Calculated properties

Nb4WO13 in P1, compare: mixture by RPBE -> V_RPBE 12.98 Å^3/atom, formation energy computed using the RPBE functional -2.343 eV atom⁻¹
Hf5Si3 in P63/mcm, compare: mixture by RPBE -> V_RPBE 18.94 Å^3/atom, formation energy computed using the RPBE functional -0.714 eV atom⁻¹; vs experimental value: formation enthalpy = -559 kJ/mol (298 K)
Y5Ni10Al2 in Imm2, compare: mixture by RPBE -> V_RPBE 17.05 Å^3/atom, formation energy computed using the RPBE functional -0.453 eV atom⁻¹
ZnMnN2 in P3m1, compare: mixture by RPBE -> V_RPBE 10.35 Å^3/atom, formation energy computed using the RPBE functional 0.092 eV atom⁻¹, maximum atomic moment m_max at the RPBE level 2.54 μ_B
Sc16Ge11Te in P-4, compare: mixture by RPBE -> V_RPBE 21.14 Å^3/atom, formation energy computed using the RPBE functional -0.806 eV atom⁻¹, maximum atomic moment m_max at the RPBE level 0.00 μ_B
Ta8CuAu3 in Pmmm, compare: mixture by RPBE -> V_RPBE 17.84 Å^3/atom, formation energy computed using the RPBE functional -0.063 eV atom⁻¹
La3Cr2N6 in I4/mmm, compare: mixture by RPBE -> V_RPBE 13.80 Å^3/atom, formation energy computed using the RPBE functional -0.856 eV atom⁻¹, maximum atomic moment m_max at the RPBE level 0.84 μ_B
ScCoRuSi in F-43m, compare: mixture by RPBE -> V_RPBE 13.70 Å^3/atom, formation energy computed using the RPBE functional -0.597 eV atom⁻¹
CaTi2Ta4N10 in Cm, compare: mixture by RPBE -> V_RPBE 12.55 Å^3/atom, formation energy computed using the RPBE functional -1.009 eV atom⁻¹
cubic Gd2Ge2O7, compare: structure by RPBE -> V_RPBE 12.03 Å^3/atom, formation energy computed using the RPBE functional -2.329 eV atom⁻¹, maximum atomic moment m_max at the RPBE level 6.76 μ_B; vs experimental value: Gd2Ge2O7 (P1): volume = 13.02 Å³/atom (diffraction)
NiZr8As4Te8 in R-3m, compare: mixture by RPBE -> V_RPBE 25.55 Å^3/atom, formation energy computed using the RPBE functional -0.906 eV atom⁻¹, maximum atomic moment m_max at the RPBE level 0.47 μ_B
Ag8Ru8O27 in C222, compare: elements by RPBE -> V_RPBE 12.63 Å^3/atom, formation energy computed using the RPBE functional -0.467 eV atom⁻¹, maximum atomic moment m_max at the RPBE level 0.00 μ_B